Calculated properties

Q: What does DFT (PBEsol) give for monoclinic Au3AlGa2O6 in C2/m?
A: The E_form is -1.46 eV atom⁻¹.

Q: What does DFT (r2SCAN) give for trigonal CuAsS in P-3m1 (ε_biax = -2.4% in the (10-10) plane)?
A: The calculated VBM–CBM gap is 0.00 eV.

Q: What does DFT (r2SCAN) give for triclinic Zn2SnSiSbP3 in P1?
A: The E_form is -0.22 eV atom⁻¹.

Q: What does DFT (r2SCAN) give for Nb6RhGa in Pm-3?
A: The volumetric mass density is 8.864 g/cm3, the average nearest-neighbor distance ⟨dNN⟩ is 2.620 Å, the length of lattice vector a is 5.152 Å and the mean bond length between the Rh site and its 12 nearest neighbours is 2.871 Å.

Task: estimate the GW (G0W0@r2SCAN) result for monoclinic InGa2Al2N5 in Cm.
Answer: calculated VBM–CBM gap 2.89 eV

Q: What does DFT (PBEsol) give for monoclinic Cs3RbPd2Te4 in C2 (remark: doubtful)?
A: The static dielectric constant κ is 10.9.

Task: estimate the DFT (PBEsol) result for hexagonal Pd3Al in P63/mmc.
Answer: K0 190 GPa

Q: What does PET-OMat-S (machine-learned potential) give for trigonal In6P3AsSb2 in P3m1?
A: The volume per atom is 30.2 Å³ per atom.

Q: What does DFT (LDA) give for monoclinic NaICl2 in C2/c (remark: doubtful)?
A: The orientationally averaged effective hole mass (harmonic average) is 1.480 mₑ.

Q: What does DFT (PBEsol) give for tetragonal Zr2TiAu in P4/mmm (ε_biax = +1.6% in the (100) plane)?
A: The volume per atom is 19.7 Å³ per atom.

Q: What does PET-OMAD-S (machine-learned potential) give for rhombohedral Sc2InAlN4 in R-3m?
A: The E_form is -1.27 eV atom⁻¹.

Task: estimate the hybrid DFT (HSE06) result for trigonal CsGeSbI6 in P312.
Answer: calculated VBM–CBM gap 3.03 eV

Q: What does DFT (r2SCAN) give for orthorhombic HfZrTi2Ta4Ge4 in Amm2 (pressure: 4 GPa)?
A: The volume per atom is 17.4 Å³ per atom.

Q: What does DFT (LDA) give for cubic SnHg3S4 in P-43m?
A: The orientationally averaged effective hole mass (harmonic average) is 0.856 mₑ, the elastic stiffness coefficient c11 is 67.54 GPa, the elastic stiffness coefficient c12 is 56.22 GPa and the elastic stiffness coefficient c44 is -3.02 GPa.

Q: What does hybrid DFT (HSE06) give for tetragonal Sc2HfCu in P4/mmm?
A: The density of states within about 0.2 eV of the Fermi energy is 0.887 states/eV per atom and the average Fermi velocity is 3.049 10⁵ m/s.

Q: What does hybrid DFT (HSE06) give for RuAsP in Pmn21 (+3% biaxial strain in the (001) plane, other dimensions held)?
A: The calculated Eg^dir is 1.444 eV.

Q: What does rVV10 give for InSbSTe2 in C2/m?
A: The calculated VBM–CBM gap is 0.21 eV.

Task: estimate the DFT (PBEsol) result for Sr5Ca3N4Se in Cm (remark: doubtful: the gap is so narrow that the bands may be inverted).
Answer: orientationally averaged effective hole mass (harmonic average) 0.518 mₑ

Task: estimate the DFT (LDA) result for monoclinic Na2ScSbTe4 in P2/m.
Answer: E_form -0.82 eV atom⁻¹

Task: estimate the DFT (PBEsol) result for rhombohedral In2B5N6P in R3m.
Answer: E_form -0.14 eV atom⁻¹

Q: What does PET-MAD-S 1.6 (machine-learned potential) give for 3R-CuInO2 (under +3.6% shear between [11-20] and [1-100]) (remark: without LO-TO splitting)?
A: The highest phonon wavenumber at q = 0 (without LO–TO splitting) is 660 cm^-1.
In experiments on unstrained CuInO2 (3-layer polytype, R-3m), the highest zone-centre phonon is 678 cm⁻¹ (powder, Raman).

Task: estimate the SevenNet-0 (machine-learned potential) result for orthorhombic K5H4Cl in Immm.
Answer: polycrystalline shear modulus in the Voigt-Reuss-Hill approximation 9.32 GPa, E_Hill 23.69 GPa, isotropic Poisson ratio (VRH) 0.271, isotropic aggregate VP 4.411 km s⁻¹, transverse acoustic velocity vT in polycrystalline form 2.471 km s⁻¹ and ΘD (elastic) 277.9 K

Task: estimate the DFT (LDA) result for Sc4PtAg3 in P4/mmm.
Answer: volume per atom 18.0 Å³ per atom

Task: estimate the r2SCAN+rVV10 result for orthorhombic NiFe3 in Pmmm.
Answer: calculated VBM–CBM gap 0.00 eV

Task: estimate the hybrid DFT (HSE06) result for AuAlS2 in P2/c (+2.25% uniaxial strain along [001]).
Answer: length of lattice vector a 6.954 Å, b lattice parameter 3.528 Å, unit-cell parameter c 6.289 Å, volumetric mass density 6.265 g/cm3, average nearest-neighbor distance ⟨dNN⟩ 2.344 Å and shortest bond length from S to its first coordination sphere 2.334 Å

Task: estimate the hybrid DFT (HSE06) result for wolframite-type NiMoO4 in P2/c (under biaxial strain of +2% in the (010) plane, other dimensions fixed) (remark: not the ground state).
Answer: average nearest-neighbor distance ⟨dNN⟩ 1.859 Å, shortest bond length from Ni to its first coordination sphere 2.074 Å and d_max from Ni to its first coordination shell 2.137 Å

Task: estimate the MACE-MPA-0 (machine-learned potential) result for V4NiGa in Cmmm (remark: without LO-TO splitting).
Answer: highest phonon wavenumber at q = 0 (without LO–TO splitting) 234 cm^-1

Q: What does DFT (r2SCAN) give for Ni2In-type MnCoGe (-3% uniaxial deformation along [11-20])?
A: The unit-cell parameter c is 5.352 Å, the volumetric mass density is 8.198 g/cm3, the average nearest-neighbor distance ⟨dNN⟩ is 2.431 Å, the shortest bond length from Co to its first coordination sphere is 2.318 Å, the d_max from Co to its first coordination shell is 2.738 Å and the mean strain normal to the load axis is 1.026 %.
As measured, unstrained MnCoGe (P63/mmc) has a = 4.067, c = 5.284 Å (neutron diffraction).

Q: What does PET-OMat-S (machine-learned potential) give for hexagonal Zr4C2SbP in P-6m2?
A: The frequency of the lowest Γ-point optical mode (negative values denote imaginary frequencies) is 86.63 cm^-1.

Q: What does DFT (r2SCAN) give for trigonal NaCaLaBr6 in P3 (ε_biax = -2.25% in the (11-20) plane)?
A: The static dielectric constant κ is 11.5.

Task: estimate the MACE-MPA-0 (machine-learned potential) result for Sc2BiSbO8 in Immm.
Answer: volume per atom 12.8 Å³ per atom

Q: What does optPBE-vdW give for tetragonal In2S2Te in I41md?
A: The electron effective mass m* is 0.22 mₑ.